First-principles data

We ran optB88-vdW on CaAl2Ge2 (P-3m1) and found that its mean atomic volume is 21.7 Å³/atom. When CaAl2Ge2 (P-3m1) is measured, the volume is 21.68 Å³/atom (293 K, diffraction).